First-principles data

SnGe₄Si [P3m1] by LDA (VWN) -> theoretical VBM–CBM gap 0.0 eV
WRu2 [P-3m1], on the lattice of WMo2 by PBE -> theoretical VBM–CBM gap 0.0 eV
BaSc₂Si₂O₈ [P3̄] by PBEsol -> average electron effective mass 0.54 m_e
YInN₂ [P4/nmm], +1.5% biaxial strain in the (001) plane, other dimensions held by LDA -> theoretical VBM–CBM gap 0.6 eV
TaNbN₂ [C2/m], +3% biaxial strain in the (001) plane by PBEsol -> density of states within about 0.2 eV of the Fermi energy 0.193 states/eV per atom, energy relative to the unstrained structure 37.54 meV/atom, mean biaxial stress (tension positive) 18.62 GPa
CdSbS₂Br [C2/m], -1.5% uniaxial strain along [100] by r2SCAN -> V/N 25 Å³ per atom; vs experiment: unstrained CdSbS2Br (C2/m): volume = 24.56 Å³/atom (293 K, diffraction)
ScAlN₂ [C2/m] by PBE -> average electron effective mass 0.35 m_e
SnSSe, 2D form by r2SCAN (remark: doubtful) -> E_vac − E_CBM 5.7 eV
RuO₄ [C2/c] by rev-vdW-DF2 -> average electron effective mass 2.44 m_e
LaNbSe₄ [I4₁/a], -1% biaxial strain in the (001) plane by PBE -> energy relative to the unstrained structure 1.353 meV/atom, mean biaxial stress (tension positive) -0.698 GPa
ZrSeTe [P6̄m2] by PBE+D3(BJ) -> V/N 26 Å³ per atom
MnFeCoNi₉ [Amm2] by PET-OMat-S (machine-learned potential) -> E_form -0.1 eV atom⁻¹
Cd₂SSe [P3m1] by PBEsol -> theoretical VBM–CBM gap 0.5 eV
rock-salt ScP by PBE -> density of states within about 0.2 eV of the Fermi energy 0.127 states/eV per atom
α-Li₂O by PBE -> density 2.001 g/cm^3, mean NN distance 2.005 angstrom, lattice parameter a 4.629 angstrom, mean distance between the oxygen site and the 8 closest atoms 2.005 angstrom; vs experiment: density = 2010 kg/m³ (298 K, theoretical density), a = 4.62 Å (fluorite, X-ray diffraction)
Pt₂Cu₃Al₅ [P4/mmm], -1.5% biaxial strain in the (001) plane by EAM (force field) (remark: doubtful: it relaxed to a cell whose proportions differ from the given one's by over 8%) -> V/N 15 Å³ per atom